With GGA-PBE, we obtain for orthorhombic FeCoPtNi (Pmmm, #47) a net magnetic moment of 1.4 μB per atom. As measured, FeCoPtNi (alloy, Fm-3m) has a saturation moment per atom of 1.452 μB (50 K, isothermal magnetization).
With AM05, we obtain for rhombohedral HgMnSSe (R3m, #160) (keeping the CdMnSSe lattice) a net magnetic moment of 1.0 μB per atom.
Calculations on orthorhombic Mg3Mn2O7 (Cmc21, #36) with PBE+U yield a net magnetic moment of 0.5 μB per atom.
Calculations on rhombohedral Ag2Ni3 (R-3m, #166) with r²SCAN yield a net magnetic moment of 0.4 μB per atom.
Calculations on rhombohedral MnRuO3 (R3c, #161) (-1% (0001) biaxial strain) with GGA-PBE yield a net magnetic moment of 0.6 μB per atom.
Calculations on tetragonal MgVPCl (P4/mmm, #123) with GGA-PBEsol yield a net magnetic moment of 0.0 μB per atom.
Calculations on hexagonal MnSe (P63/mmc, #194) (+0.5% (10-10) biaxial strain) with GGA-PBE yield a net magnetic moment of 0.0 μB per atom.
With vdW-DF-cx, we obtain for monoclinic Ba2LaRuO6 (C2/m, #12) a net magnetic moment of 0.3 μB per atom.
Calculations on Mn6RuPtN2 (P4/mmm) (+2% biaxial strain in the (110) plane, other dimensions held) with GGA-PBE (remark: doubtful) yield a net magnetic moment of 1.2 μB per atom.
Calculations on monoclinic VSn3S8 (P2/m, #10) (uniaxial strain ∥ [100]: -1.5%) with PBE+D3(BJ) yield a net magnetic moment of 0.1 μB per atom.
Calculations on cubic Cr3PtN (Pm-3m, #221) (+2.4% (111) biaxial strain) with GGA-PBEsol yield a net magnetic moment of 0.3 μB per atom.
Calculations on AgNiPO4 (Pnma) with PBE+U yield a net magnetic moment of 0.0 μB per atom.